Calculated properties

Within PBEsol, a neutral Ge interstitial (Geᵢ) in Ge1 Sb2 Se4 (R3̄m, rhombohedral) (+1.5% biaxial epitaxial strain on (0001) (ordered-phase indexing), 28-atom simulation cell) is found to have a near-Fermi-level density of states (DOS, window half-width ≈ 0.4 eV) of 0.413 states/eV per atom.
C1 Ta1 V1 (P3m1, trigonal) was studied in PBEsol (remark: doubtful), where its mean Fermi velocity ⟨v_F⟩ equals 2.430 10⁵ m/s.
Within PBEsol, the (11-20) surface of HfWN2 (P-6m2) (5.8 Å film) is found to have a near-Fermi-level density of states (DOS, window half-width ≈ 0.2 eV) of 0.673 states/eV per atom.
As measured, AuCu3 (Pm-3m) has a = 3.76 Å (Cu3Au type (L1_2)). L12 AuCu₃ (Pm3̄m, cubic) was studied in PBEsol, where its unit cell dimension a equals 3.715 Å.
A 2D sheet of Mo1 O6 W1 (Pm, monoclinic) (number of layers: 1) was studied in rev-vdW-DF2 (remark: doubtful), where its ionization potential (IP) equals 8.34 eV.
Experimentally, Ca1 Ge1 Li2 O4 (I-42m) has a volume of 10.89 Å³/atom (diffraction). Within MACE-MPA-0 (machine-learned potential), Ca1 Ge1 Li2 O4 (I4̄2m, tetragonal) is found to have a V/N of 11.4 Å^3/atom.
B4 Cr1 Mo1 (R3̄m, rhombohedral) was studied in PBE, where its near-Fermi-level density of states (DOS, window half-width ≈ 0.4 eV) equals 0.367 states/eV per atom.
Hg2 Mg1 Se6 Zn3 (P1, triclinic) was studied in MACE-MPA-0 (machine-learned potential), where its bulk modulus K equals 48 GPa.
P substituting for O (next to 2 Al and 2 Sc) in ScAlO3 (R32) (1 in 24) was studied in HSE06, where its calculated max. energy gap near E_F equals 1.975 eV, its calculated ε(lowest unoccupied) − ε(highest occupied) equals 1.840 eV, its total spin magnetic moment of the cell equals 1 μB and its maximum site-projected spin moment equals 0.340 μB.
Within r2SCAN, the D023 HfAl₃ (100) surface (film thickness 9.8 Å) is found to have a near-Fermi-level density of states (DOS, window half-width ≈ 0.2 eV) of 0.338 states/eV per atom.
O substituting for N (site 2 of 6) in GaAl5N6 (Cm) (1 in 18) was studied in PBE, where its unit cell dimension a equals 11.59 Å, its lattice parameter b equals 3.144 Å, its cell length c equals 7.438 Å, its average distance from the impurity site to the 4 nearest atoms equals 1.999 Å and its ΔV_atom/V_atom equals 1.029 %.
Within HSE06, the (001) surface of HfTiO4 (P2/c) (10.2 Å film) is found to have a calculated smallest direct gap of 3.746 eV.
Within LDA, the (11-20) surface of PbSbAsO6 (P312) (10.3 Å film) (remark: doubtful: it includes the strain energy of another functional's geometry) is found to have a surface energy of 1.06 J m-2.
A 2D sheet of Hf1 Se1 Te1 (P3m1, trigonal) (number of layers: 1) was studied in LDA+SOC, where its work function φ equals 4.98 eV.
A B-for-C substitution (B_C) in C2 N3 Nb5 (P6̄m2, hexagonal) (substitution level 1/8) was studied in r2SCAN, where its near-Fermi-level density of states (DOS, window half-width ≈ 0.4 eV) equals 0.442 states/eV per atom.
Within PBE, a 2D sheet of S1 Te1 W1 (R3m, rhombohedral) (number of layers: 1) is found to have a calculated smallest direct gap of 1.671 eV.
Within LDA, the Al5 As3 P1 Sb1 (112̄0) surface (R3m, rhombohedral) (film thickness 4.0 Å) is found to have an EA of 3.99 eV.
A 2D sheet of O4 Pb1 Sn3 (Amm2, orthorhombic) (2-layer slab) was studied in LDA (remark: doubtful), where its ionization potential (IP) equals 4.98 eV.
the WC-type NbN (112̄0) surface (P6̄m2, hexagonal) (film thickness 8.8 Å) was studied in PBE (remark: doubtful: it includes the strain energy of another functional's geometry), where its surface energy equals 3.04 J m-2.
Within PBEsol, a neutral Li vacancy defect (Vac_Li) (13-fold site) in Li15 Si4 (I4̄3d, cubic) (supercell size: 38 atoms) (remark: doubtful) is found to have a near-Fermi-level density of states (DOS, window half-width ≈ 0.4 eV) of 0.300 states/eV per atom.
Experiment gives CuInS2 (I-42d) an ionisation energy of 5.05 eV. the chalcopyrite CuInS₂ (110) surface (film thickness 5.9 Å) was studied in revPBE, where its ionization potential (IP) equals 5.22 eV.
the B1 LiCl (110) surface (film thickness 9.1 Å) was studied in PBE+D3(BJ), where its EA equals 1.65 eV.
A neutral S-on-Se antisite (S_Se) in a sheet of S1 Se1 W1 (supercell size: 36 atoms) was studied in r2SCAN, where its calculated max. energy gap near E_F equals 1.776 eV and its calculated ε(lowest unoccupied) − ε(highest occupied) equals 1.776 eV.
Measurements on CaSnO3 (R-3) find a band gap of 4.4 eV (powder, optical absorption). Within PBEsol, ilmenite-type CaSnO₃ is found to have a calculated VBM–CBM gap of 3.04 eV.